With GGA-PBEsol, we obtain for a slab cut parallel to the (100) plane of O2 Ru1 (t ≈ 9 Å, outermost O atoms replaced with Se) an electron work function of 5.05 eV.
Calculations on the (001) face of cubic SrSi₂ (slab thickness = 8.1 Å) with r²SCAN yield an electron work function of 3.58 eV.
With GGA-PBEsol, we obtain for the (110) face of B2 IrAl [No. 221] (slab thickness = 6.3 Å) an electron work function of 5.08 eV.
With GGA-PBEsol, we obtain for the (111) face of Mo (slab thickness = 6.3 Å) an electron work function of 4.00 eV. When it is measured, the work function is 4.3 eV (single crystal, (111) face, thermionic emission).
Calculations on the (112̄0) face of hexagonal Al1 C1 Ta1 Ti1 [No. 186] (slab thickness = 7.7 Å) with GGA-PBE yield an electron work function of 3.52 eV.
Calculations on the (100) face of monoclinic Al9 Nb2 Ti1 [No. 12] (slab thickness = 6.8 Å) with r²SCAN+rVV10 yield an electron work function of 4.42 eV.
Calculations on the (010) face of orthorhombic ordered Zr₀.₅Ti₀.₅Si₂ [No. 38] (slab thickness = 3.6 Å) with GGA-PBE yield an electron work function of 4.51 eV.
With GGA-PBE, we obtain for Va_Nb× in a sheet of Nb1 S4 W1 (periodic cell with 36 atoms) an electron work function of 5.91 eV.
With optB86b-vdW, we obtain for the (100) surface of Co2ZrSi2 [I4/mmm] (3.7 Å film) an electron work function of 4.76 eV.
With GGA-PBE, we obtain for the (010) surface of TaAl [Cmmm] (14.8 Å film) an electron work function of 4.08 eV.
Calculations on the (001) face of cubic Re1 S1 Te1 [No. 216] (slab thickness = 5.0 Å) with r²SCAN yield an electron work function of 4.85 eV.
With PW91, we obtain for the (110) face of half-Heusler YAuSn (slab thickness = 11.7 Å) an electron work function of 3.92 eV.
Calculations on the (001) face of tetragonal Pd2 Pt1 [No. 139] (slab thickness = 17.8 Å) with r²SCAN yield an electron work function of 5.02 eV.
Calculations on the (100) face of monoclinic Al1 As1 Cr2 [No. 4] (slab thickness = 4.7 Å) with GGA-PBEsol yield an electron work function of 4.41 eV.
Calculations on the (10-10) surface of Hf2TiC3 [P-3m1] (5.5 Å film) with GGA-PBEsol yield an electron work function of 3.77 eV.
With LDA, we obtain for the (110) face of orthorhombic Co1 Fe2 Ni1 [No. 47] (slab thickness = 7.9 Å) an electron work function of 5.43 eV.
Calculations on the (110) face of cubic Fe3 Sn1 [No. 225] (slab thickness = 4.2 Å) with LDA yield an electron work function of 4.67 eV.
With GGA-PBE, we obtain for the (110) face of B2 NiAl (slab thickness = 8.1 Å) an electron work function of 4.55 eV. In the lab, the (110) surface of NiAl (Pm-3m) shows a work function of 4.81 eV (CsCl structure (B2), (110) face, photoemission low-energy cutoff).
With GGA-PBEsol, we obtain for the (010) face of orthorhombic Ta1 W6 [No. 69] (slab thickness = 6.7 Å) an electron work function of 4.95 eV.
With PBE+D2, we obtain for the (0001) surface of 4H-Ag [P63/mmc] (11.7 Å film) an electron work function of 4.44 eV. Experiment gives Ag (Fm-3m) a work function of 4.74 eV.
Calculations on the (111) surface of L12 Pd3Fe [Pm-3m] (9.0 Å film) with GGA-PBE yield an electron work function of 4.96 eV.
With GGA-PBEsol, we obtain for the (110) face of B2 RuAl [No. 221] (slab thickness = 6.4 Å) an electron work function of 4.81 eV.
Calculations on the (001) surface of CeFeNiSi [Cmcm] (8.0 Å film) with GGA-PBE (remark: doubtful) yield an electron work function of 3.82 eV.
Calculations on a sheet of TiSeTe [P3m1] (2 layers) with LDA (remark: doubtful) yield an electron work function of 5.06 eV.